La3Mo2N3O4 [Immm] by DFT-PBE → theoretical energy band gap 0.00 eV
HgF [I4/mmm] by DFT-HSE06 → theoretical energy band gap 1.90 eV
TiCrCo2Sb2 (titanium chromium cobalt antimonide) [R3m, rhombohedral], +1.5% [11-20] uniaxial strain by DFT-PBEsol → theoretical energy band gap 0.00 eV
tetragonal PbTiO3 [P4mm, tetragonal] by GW (G₀W₀@PBE) → theoretical energy band gap 3.50 eV
TeSe5 [C2, monoclinic], (001)-plane biaxial strain: -2.4% by PBEsol+D3 → theoretical energy band gap 0.00 eV
ZrPCl [P3m1, trigonal], (0001)-plane biaxial strain: -0.8% by HSE06@PBE → theoretical energy band gap 2.46 eV
Cd2ZnS3 (cadmium zinc sulfide) [I-4m2, tetragonal], (001)-plane biaxial strain: -3% by HSE06@PBE → theoretical energy band gap 2.17 eV
VMoN2 (vanadium molybdenum nitride) [P3m1, trigonal], 19% unlike-species pairs, P3m1 ordering by DFT-PBE → theoretical energy band gap 0.00 eV
HfZrSi2O8 [Pmmm] by HSEsol → theoretical energy band gap 3.40 eV
wurtzite GaAs [P6_3mc, hexagonal], (0001)-plane biaxial strain: -3% by DFT-HSE06 → theoretical energy band gap 1.18 eV [experiment: GaAs (phase not stated): band gap = 1.43 eV (low-temperature grown)]
Zr5C2N3 [R-3m], at 8 GPa by DFT-PBEsol → theoretical energy band gap 0.00 eV
LiBiO3 (lithium bismuth oxide) [R3c, rhombohedral], external pressure of 12 GPa by PBE0@PBE → theoretical energy band gap 2.81 eV [experiment: LiBiO3 (Pccn) at ambient pressure: optical gap = 1.8 eV (diffuse reflectance)]
LiZnN (lithium zinc nitride) [F-43m, cubic], (110)-plane biaxial strain: +0.8% by HSE06@PBE → theoretical energy band gap 1.83 eV [experiment: unstrained LiZnN (F-43m): band gap = 1.98 eV (photoacoustic spectroscopy)]
Sn3Ge2SiN8 [Pm, monoclinic], +0.75% [100] uniaxial strain by HSE06@PBE → theoretical energy band gap 1.98 eV
W7Re intermetallic [P-4m2, tetragonal] by DFT-PBEsol → theoretical energy band gap 0.00 eV
Nb4AlCN4 [R3m, rhombohedral], external pressure of 7.5 GPa by DFT-r2SCAN → theoretical energy band gap 0.00 eV